## GeSiN2O (Cm)
DFT (PBE) results
cell length a: 10.29 angstrom
cell parameter along the b axis: 3.015 angstrom
unit cell dimension c: 4.822 angstrom
mass density: 3.616 g/cm^3
mean nearest-neighbour (NN) spacing: 1.721 angstrom
lattice angle β of the conventional cell: 117.3 °

## triclinic In2Ga3AlN6 (P1)
DFT (PBEsol) results
cell length a: 3.273 angstrom
cell parameter along the b axis: 5.281 angstrom
unit cell dimension c: 8.791 angstrom

## MgZn2O3 (R3), Al substituting for Zn (site 2 of 2), 1 in 8
DFT (r2SCAN) results
cell length a: 5.637 angstrom
unit cell dimension c: 15.51 angstrom
average distance from the impurity site to the 4 nearest atoms: 1.795 angstrom
relative variation of the volume per atom: 0.090 %

## orthorhombic PdSeS (P2_12_12_1), N(S) center, 25% N substitution
DFT (PBEsol) results
cell length a: 5.544 angstrom
cell parameter along the b axis: 5.622 angstrom
average distance from the impurity site to the 3 nearest atoms: 2.019 angstrom
relative variation of the volume per atom: -8.183 %

## Cd2SeTe (P3m1)
DFT (PBEsol) results
cell length a: 4.442 angstrom
unit cell dimension c: 7.275 angstrom
mass density: 5.761 g/cm^3
mean nearest-neighbour (NN) spacing: 2.679 angstrom
average nearest-neighbor distance around Cd (CN = 4): 2.725 angstrom

## tetragonal yttrium oxychloride (YOCl) (P4/nmm), at a (001) biaxial strain of -1.5%
DFT (PBEsol) results
cell length a: 3.806 angstrom
unit cell dimension c: 6.727 angstrom
experiment: unstrained YOCl (PbFCl type, P4/nmm): a = 3.903, c = 6.597 Å

## aluminum phosphide (AlP), (110)-oriented film, ca. 10 Å thick
DFT (PBEsol) results
cell length a: 3.867 angstrom
cell parameter along the b axis: 5.469 angstrom
mean nearest-neighbour (NN) spacing: 2.345 angstrom
vertical height h between the lowest and highest atoms: 8.121 angstrom

## monoclinic Ga7AsSb6 (Cm), Sn(Sb) center (site 3 of 6), on 1 of 18 sublattice sites
DFT (r2SCAN) results
cell length a: 7.434 angstrom
cell parameter along the b axis: 4.290 angstrom
unit cell dimension c: 24.68 angstrom
average distance from the impurity site to the 4 nearest atoms: 2.612 angstrom
relative variation of the volume per atom: -0.022 %

## cubic BeCo2Si (Fm-3m)
DFT (PBEsol) results
cell length a: 5.306 angstrom
mass density: 6.888 g/cm^3
mean nearest-neighbour (NN) spacing: 2.298 angstrom
closest atom–atom distance: 2.298 angstrom

## L10 PdAu (P4/mmm)
DFT (PBEsol) results
cell length a: 2.827 angstrom
unit cell dimension c: 3.977 angstrom
mass density: 15.86 g/cm^3
mean nearest-neighbour (NN) spacing: 2.819 angstrom
closest atom–atom distance: 2.819 angstrom

## monoclinic Ta4Co6RhCu (Cm)
DFT (PBEsol) results
cell length a: 8.369 angstrom
cell parameter along the b axis: 4.761 angstrom
unit cell dimension c: 7.665 angstrom
lattice angle β of the conventional cell: 90.48 °

## Pt5InP (P4/mmm)
DFT (PBE) results
cell length a: 3.995 angstrom
unit cell dimension c: 7.075 angstrom
experiment: a = 3.95, c = 6.981 Å (powder, Rietveld refinement)

## trigonal Hf3S5Se (P3m1), Sc(Hf) center (site 3 of 3), on 1 of 12 sublattice sites
r2SCAN+D3(BJ) results
cell length a: 3.631 angstrom
unit cell dimension c: 17.85 angstrom
average distance from the impurity site to the 6 nearest atoms: 2.620 angstrom
relative variation of the volume per atom: -0.087 %

## orthorhombic TaAlB4 (Pmmm), Ga(Al) center, on 1 of 4 sublattice sites
DFT (PBE) results
cell length a: 3.037 angstrom
cell parameter along the b axis: 3.374 angstrom
unit cell dimension c: 5.277 angstrom
average distance from the impurity site to the 12 nearest atoms: 2.480 angstrom
relative variation of the volume per atom: 1.610 %

## orthorhombic Ti3MoCN3 (Amm2), Bi(Mo) center, on 1 of 4 sublattice sites
DFT (PBEsol) results
cell length a: 3.027 angstrom
cell parameter along the b axis: 6.106 angstrom
unit cell dimension c: 8.619 angstrom
average distance from the impurity site to the 6 nearest atoms: 2.288 angstrom
relative variation of the volume per atom: 4.124 %

## MnP-type nickel monosilicide (Pnma)
DFT (PBE) results
cell length a: 5.197 angstrom
cell parameter along the b axis: 3.340 angstrom
unit cell dimension c: 5.631 angstrom
mass density: 5.896 g/cm^3
mean nearest-neighbour (NN) spacing: 2.288 angstrom
closest atom–atom distance: 2.288 angstrom
experiment: a = 5.18, b = 3.34, c = 5.62 Å (diffraction, on the paper's own axes), density = 5.86 g/cm³ (B31 (MnP type))

## delafossite CuInO2 (R-3m)
DFT (r2SCAN) results
cell length a: 3.312 angstrom
unit cell dimension c: 17.38 angstrom
experiment: a = 3.29, c = 17.39 Å (3-layer polytype, powder)

## rhombohedral alumina (Al2O3) (R-3), Ge(Al) center (site 1 of 3), 25% Ge substitution
DFT (PBEsol) results
cell length a: 4.987 angstrom
unit cell dimension c: 13.71 angstrom
average distance from the impurity site to the 6 nearest atoms: 2.096 angstrom
relative variation of the volume per atom: 9.399 %

## tetragonal niobium phosphide (NbP) (I4_1md)
DFT (PBEsol) results
cell length a: 3.320 angstrom
unit cell dimension c: 11.29 angstrom
experiment: a = 3.34, c = 11.408 Å (β)

## Al6PAs3Sb2 (P1), Sn substituting for As (site 3 of 3), 1 in 6
DFT (PBE) results
cell length a: 4.158 angstrom
cell parameter along the b axis: 7.208 angstrom
unit cell dimension c: 11.12 angstrom
average distance from the impurity site to the 4 nearest atoms: 2.622 angstrom
relative variation of the volume per atom: 2.230 %

## trigonal InGa5P2As4 (P3m1)
DFT (PBEsol) results
cell length a: 3.982 angstrom
unit cell dimension c: 19.79 angstrom

## trigonal PtCo2Ni (P3m1), Fe(Pt) center, 25% Fe substitution
DFT (PBEsol) results
cell length a: 2.562 angstrom
unit cell dimension c: 8.129 angstrom
average distance from the impurity site to the 12 nearest atoms: 2.581 angstrom
relative variation of the volume per atom: -2.738 %

## CeAsS (P4/nmm)
DFT (PBE) results
cell length a: 3.945 angstrom
unit cell dimension c: 8.457 angstrom
mass density: 6.234 g/cm^3
mean nearest-neighbour (NN) spacing: 2.842 angstrom
closest atom–atom distance: 2.790 angstrom

## hexagonal Al2SeS (P-6m2), P(Se) center, 25% P substitution
PBE+D3(BJ) results
cell length a: 3.669 angstrom
unit cell dimension c: 15.53 angstrom
average distance from the impurity site to the 3 nearest atoms: 2.253 angstrom
relative variation of the volume per atom: -1.117 %